DFT results

At the r2SCAN meta-GGA level, InAl5P6 (space group C222) (-0.75% biaxial strain in the (001) plane) shows a unit-cell parameter a of 5.495 Å, a lattice parameter b of 16.49 Å, a lattice constant c of 5.582 Å, a mass density of 2.859 g/cc, a nearest-neighbor distance averaged over all atoms of 2.377 Å and a shortest bond length from P to its first coordination sphere of 2.360 Å. According to r2SCAN meta-GGA, Fe5Si (space group P-3m1, no. 164) has a unit-cell parameter a of 4.005 Å, a lattice constant c of 4.947 Å, a mass density of 7.425 g/cc and a nearest-neighbor distance averaged over all atoms of 2.441 Å. According to HSE06 hybrid DFT, delafossite AgScO2 (space group R-3m) has a unit-cell parameter a of 3.217 Å, a lattice constant c of 18.55 Å, a mass density of 5.540 g/cc and a nearest-neighbor distance averaged over all atoms of 2.085 Å. Experimentally, AgScO2 (R-3m) has a = 3.211, c = 18.538 Å (3-layer polytype, powder). At the r²SCAN+D3(BJ) level, Pt2Se10Sn3 (space group P-3m1, no. 164) (ε_biax = -2% in the (0001) plane) shows a unit-cell parameter a of 3.709 Å, a lattice constant c of 29.82 Å, a mass density of 7.177 g/cc, a nearest-neighbor distance averaged over all atoms of 2.612 Å, a shortest bond length from Sn to its first coordination sphere of 2.680 Å and a maximum distance from Sn to its first-shell neighbors of 2.683 Å. According to r2SCAN meta-GGA, an atomically thin sheet of GaIn3Te4 (uniaxial strain ε_xx = +1.5%, x ∥ shortest lattice vector) has a unit-cell parameter a of 4.334 Å, a lattice parameter b of 7.376 Å, a nearest-neighbor distance averaged over all atoms of 2.739 Å, a thickness t measured between outermost atomic centres of 5.508 Å, a shortest bond length from Ga to its first coordination sphere of 2.637 Å and a maximum distance from Ga to its first-shell neighbors of 2.735 Å. At the HSE06 hybrid DFT level, Ba2BiKO5 (space group Immm, no. 71) (ε_biax = -0.5% in the (010) plane) shows a unit-cell parameter a of 4.250 Å, a lattice parameter b of 6.508 Å, a lattice constant c of 12.08 Å, a mass density of 5.992 g/cc, a nearest-neighbor distance averaged over all atoms of 2.324 Å and a shortest bond length from Bi to its first coordination sphere of 2.093 Å. According to r2SCAN meta-GGA, SSbSc (space group P4/nmm, no. 129) has a unit-cell parameter a of 3.992 Å, a lattice constant c of 8.213 Å, a mass density of 5.043 g/cc, a nearest-neighbor distance averaged over all atoms of 2.641 Å, a shortest bond length from Sc to its first coordination sphere of 2.551 Å and a maximum distance from Sc to its first-shell neighbors of 3.246 Å. According to r2SCAN meta-GGA, AsGa5N2P2 (space group Imm2, no. 44) (+2% uniaxial deformation along [010]) has a unit-cell parameter a of 3.650 Å, a lattice parameter b of 3.726 Å, a lattice constant c of 24.71 Å, a mass density of 5.075 g/cc, a nearest-neighbor distance averaged over all atoms of 2.194 Å and a shortest bond length from P to its first coordination sphere of 2.312 Å. At the HSE06+D3 level, C10H8Br2F2Sb2Pt (space group P-1, no. 2) (ε_biax = -1% in the (100) plane) shows a unit-cell parameter a of 4.020 Å, a lattice parameter b of 8.740 Å, a lattice constant c of 9.952 Å, a mass density of 3.663 g/cc, a nearest-neighbor distance averaged over all atoms of 1.355 Å and a shortest bond length from C to its first coordination sphere of 1.080 Å. According to HSE06 hybrid DFT, AlLiNbRh (space group F-43m, no. 216) has a unit-cell parameter a of 6.095 Å, a mass density of 6.739 g/cc and a nearest-neighbor distance averaged over all atoms of 2.639 Å. At the r2SCAN meta-GGA level, Au2Cu3Pd3 (space group Cmmm, no. 65) (ε_biax = -1% in the (001) plane) shows a unit-cell parameter a of 7.383 Å, a lattice parameter b of 7.765 Å, a lattice constant c of 3.995 Å, a mass density of 13.11 g/cc, a nearest-neighbor distance averaged over all atoms of 2.650 Å and a shortest bond length from Cu to its first coordination sphere of 2.619 Å. At the r2SCAN meta-GGA level, Ge2Sn3 (space group Imm2, no. 44) shows a unit-cell parameter a of 4.392 Å, a lattice parameter b of 22.05 Å, a lattice constant c of 6.188 Å, a mass density of 5.557 g/cc, a nearest-neighbor distance averaged over all atoms of 2.626 Å and a shortest bond length from Sn to its first coordination sphere of 2.654 Å. According to GGA-PBEsol, Co2Ag2Cu (space group R3m) has a unit-cell parameter a of 2.650 Å, a lattice constant c of 32.73 Å, a mass density of 9.938 g/cc and a nearest-neighbor distance averaged over all atoms of 2.582 Å. At the r²SCAN+D3(BJ) level, C2H4N2S2 (space group P2_1/c, no. 14) (remark: doubtful) shows a unit-cell parameter a of 3.940 Å, a lattice parameter b of 7.880 Å and a lattice constant c of 8.140 Å. According to r2SCAN meta-GGA, Sr2RhCdN (space group P4/mmm) (+1% uniaxial strain along [001]) has a unit-cell parameter a of 5.451 Å, a lattice constant c of 3.864 Å, a mass density of 5.852 g/cc, a nearest-neighbor distance averaged over all atoms of 2.531 Å, a shortest bond length from Rh to its first coordination sphere of 1.932 Å and a maximum distance from Rh to its first-shell neighbors of 1.932 Å. At the r²SCAN+D3(BJ) level, As2F12Zn (space group P-1, no. 2) (P = 4.5 GPa) shows a unit-cell parameter a of 4.632 Å, a lattice parameter b of 5.085 Å, a lattice constant c of 7.998 Å, a mass density of 4.604 g/cc, a nearest-neighbor distance averaged over all atoms of 1.756 Å and a shortest bond length from F to its first coordination sphere of 1.687 Å.